DFT results

| Compound | Space group | Method | Result | experiment |
|---|---|---|---|---|
| rhombohedral S2 Sc3 | R-3m, rhombohedral | r2SCAN+SOC | average DOS within approximately ±0.2 eV of the Fermi level 0.854 states/eV per atom | - |
| trigonal S5 Te3 Ti4 | P3m1, trigonal | DFT (LDA) | atomic volume 21 Å³ per atom | - |
| rhombohedral C1 Cu1 F3 O3 S1 | R-3, rhombohedral | HSE06+D3(BJ) | average electron effective mass 1.05 m0 | - |
| cubic perovskite BaSnO3 | - | hybrid DFT (HSE06) | atomic volume 14 Å³ per atom | volume 13.87 Å³/atom (diffraction) |